Calculated properties

According to DFT (PBE), SrLa$_{2}$Ir$_{3}$Sn$_{3}$(031) [Amm2, orthorhombic] has a surface formation energy of 1.00 J/m2.
At the GW (G0W0 from r2SCAN) level, SrYAsS [R3m, rhombohedral] shows a calculated E$_{gap}$ of 1.47 eV.
According to VASP (PBE+U), Sr-doped GaN has a trap energy E$_{T}$ − E$_{V}$ of 0.9905 eV, a photoluminescence energy of 1.82 eV and a C$_{n}$,rad of 0.101 10⁻¹³ cm³/s.
According to DFT (PBE), CsCu$_{2}$Se$_{2}$(001) [I4/mmm, tetragonal] has a surface formation energy of 0.21 J/m2.
According to r2SCAN+rVV10, La$_{4}$Sn$_{3}$Sb$_{8}$ [C2/m, monoclinic] has a mass per unit volume of 6.96 g/cm³, a ΔE vs. competing phases of -19 meV per atom, an atomisation energy per atom of 4.17 eV per atom and a total DOS at the Fermi energy of 0.30 per eV per atom.
According to r2SCAN+rVV10, CsCaAs(001) [P4/nmm, tetragonal] has an ionization potential (IP) of 2.14 eV.
According to band alignment in G0W0 (on r2SCAN's bands), SnP$_{2}$S$_{6}$(0001) [R3, rhombohedral] has a G0W0 ionization potential of the most stable surface of 7.32 eV and an E$_{vac}$ − E$_{CBM}$ (G_0W_0) of 5.08 eV.
At the r2SCAN+rVV10, averaged at 300 K level, PbHg(BO$_{3}$)$_{2}$ [R$\bar{3}$, rhombohedral] shows a ⟨m$_{h}$*⟩ of 1.63 mₑ.
According to hybrid DFT (HSE06), Li2PbZrF8 [I-4] has a calculated minimum direct energy gap of 6.80 eV.
According to DD-RSH-CAM with spin-orbit coupling, CsAlSe$_{2}$ [C2/c, monoclinic] has an offset of the lowest direct gap above the band gap calculated with DD-RSH-CAM of 0.02 eV.
At the r2SCAN+rVV10 level, CsI$_{3}$ [R$\bar{3}$m, rhombohedral] shows a mean atomic volume of 45.5 Å3/atom. Measurements on CsI3 (Pnma) find a volume of 47.45 Å³/atom (diffraction).
At the r2SCAN+rVV10 level, KBaP$_{7}$ [P2$_{1}$/m, monoclinic] shows a net magnetic moment μ of 0.00 Bohr magnetons per atom.
At the r2SCAN+rVV10 level, LiZr2Te3 [P63/mmc] shows a mean atomic volume of 24.4 Å3/atom.
According to DFT (r2SCAN), Ba$_{2}$CeO$_{4}$ [Pbam, orthorhombic] has a mean atomic volume of 18.6 Å3/atom.
At the DFT (r2SCAN) level, YF$_{3}$(10$\bar{1}$0) [P6$_{3}$/m, hexagonal] shows a surface formation energy of 0.50 J/m2.
According to DFT (r2SCAN), PbTh2N [P4/nmm, #129] has a net magnetic moment μ of 0.00 Bohr magnetons per atom.